Simulation summary

Compound; Symmetry; System; Theory; Result; experiment
AlPd6Te; P4/mmm, No. 123; -; PBEsol; "elastic tensor component C33 222.6 GPa; elastic tensor component C44 64.29 GPa; Poisson's ratio from the Hill-averaged bulk and shear moduli 0.363; aggregate compressional wave velocity VP 4.770 km s⁻¹; isotropic aggregate VS 2.213 km s⁻¹; θD from the mean sound velocity 299.5 K"; -
Ba2Au3Al4As; P-4m2; -; PBEsol; "elastic tensor component C33 101.6 GPa; elastic tensor component C44 31.10 GPa; Poisson's ratio from the Hill-averaged bulk and shear moduli 0.332; aggregate compressional wave velocity VP 3.747 km s⁻¹; isotropic aggregate VS 1.879 km s⁻¹; θD from the mean sound velocity 223.6 K"; -
CsNa2P; R-3m, No. 166; at the lattice parameters of CsNa2As; PBEsol; "elastic tensor component C33 15.81 GPa; elastic tensor component C44 4.75 GPa; Poisson's ratio from the Hill-averaged bulk and shear moduli 0.202; aggregate compressional wave velocity VP 2.943 km s⁻¹; isotropic aggregate VS 1.799 km s⁻¹; θD from the mean sound velocity 183.6 K"; -
Zr3Pt4As4; I-42m; on the lattice of Zr3Pt4Sb4; r2SCAN; "elastic tensor component C33 102.6 GPa; elastic tensor component C44 40.22 GPa; Poisson's ratio from the Hill-averaged bulk and shear moduli 0.293; aggregate compressional wave velocity VP 3.591 km s⁻¹; isotropic aggregate VS 1.945 km s⁻¹; θD from the mean sound velocity 226.5 K"; -
α-WC; -; -; r2SCAN; "elastic tensor component C33 992.9 GPa; elastic tensor component C44 314.2 GPa; Poisson's ratio from the Hill-averaged bulk and shear moduli 0.205; aggregate compressional wave velocity VP 7.173 km s⁻¹; isotropic aggregate VS 4.368 km s⁻¹; θD from the mean sound velocity 656.8 K"; C33 = 972 GPa (single crystal, ultrasonic pulse-echo), C44 = 328 GPa (single crystal), Poisson's ratio = 0.21 (ceramic, typical value), longitudinal speed of sound = 7.18 km/s (ceramic, 98.5% dense, sound velocity measurement), transverse speed of sound = 4.3 km/s (ceramic, hot-pressed, 2.8 wt% W2C, about 1% porosity), Debye temperature = 621 K (calorimetric, per gram-atom basis, average or preferred value, low-temperature heat capacity)
ScInCr2O8; P-3m1; -; r2SCAN; "elastic tensor component C33 36.36 GPa; elastic tensor component C44 18.77 GPa; Poisson's ratio from the Hill-averaged bulk and shear moduli 0.270; aggregate compressional wave velocity VP 4.392 km s⁻¹; isotropic aggregate VS 2.467 km s⁻¹; θD from the mean sound velocity 324.7 K"; -
CaH2S2; P-3m1; -; rVV10; "elastic tensor component C33 26.50 GPa; elastic tensor component C44 10.85 GPa; Poisson's ratio from the Hill-averaged bulk and shear moduli 0.291"; -
TiWS3Se; P3m1, No. 156; -; rVV10; "elastic tensor component C33 53.73 GPa; elastic tensor component C44 7.31 GPa; Poisson's ratio from the Hill-averaged bulk and shear moduli 0.287"; -
NaIn3As2Se2; P-4m2, No. 115; -; SG4; "elastic tensor component C33 55.13 GPa; elastic tensor component C44 7.73 GPa; Poisson's ratio from the Hill-averaged bulk and shear moduli 0.365; aggregate compressional wave velocity VP 3.393 km s⁻¹; isotropic aggregate VS 1.565 km s⁻¹; θD from the mean sound velocity 170.0 K"; -
Pt5CuSi; P4/mmm, No. 123; at the lattice parameters of Pt5AgSi; HSE06; "elastic tensor component C33 232.7 GPa; elastic tensor component C44 62.63 GPa; Poisson's ratio from the Hill-averaged bulk and shear moduli 0.346; aggregate compressional wave velocity VP 4.015 km s⁻¹; isotropic aggregate VS 1.949 km s⁻¹; θD from the mean sound velocity 261.1 K"; -
Sc4Sb2AsP; P-3m1, No. 164; -; PBEsol; "elastic tensor component C33 137.7 GPa; elastic tensor component C44 74.13 GPa; Poisson's ratio from the Hill-averaged bulk and shear moduli 0.275; aggregate compressional wave velocity VP 5.316 km s⁻¹; isotropic aggregate VS 2.960 km s⁻¹; θD from the mean sound velocity 352.1 K"; -
BaYFe4P4; P4/mmm, No. 123; 3 GPa; r2SCAN; "elastic tensor component C33 157.3 GPa; elastic tensor component C44 84.51 GPa; Poisson's ratio from the Hill-averaged bulk and shear moduli 0.220; aggregate compressional wave velocity VP 6.408 km s⁻¹; isotropic aggregate VS 3.840 km s⁻¹; θD from the mean sound velocity 508.2 K"; -
ZnSb2Te; R3m; -; PBEsol+D3; "elastic tensor component C33 72.54 GPa; elastic tensor component C44 17.33 GPa; Poisson's ratio from the Hill-averaged bulk and shear moduli 0.323"; -
Ca2Ni2O5; P4/mmm, No. 123; -; PBEsol; "elastic tensor component C33 195.7 GPa; elastic tensor component C44 26.02 GPa; Poisson's ratio from the Hill-averaged bulk and shear moduli 0.366; aggregate compressional wave velocity VP 6.750 km s⁻¹; isotropic aggregate VS 3.106 km s⁻¹; θD from the mean sound velocity 469.0 K"; -
RbMgAgTe2; I-4m2; -; PBEsol; "elastic tensor component C33 36.02 GPa; elastic tensor component C44 8.10 GPa; Poisson's ratio from the Hill-averaged bulk and shear moduli 0.298; aggregate compressional wave velocity VP 2.727 km s⁻¹; isotropic aggregate VS 1.463 km s⁻¹; θD from the mean sound velocity 155.3 K"; -
CS2; P42/mnm; -; r2SCAN+D3(BJ); "elastic tensor component C33 8.51 GPa; elastic tensor component C44 3.49 GPa"; -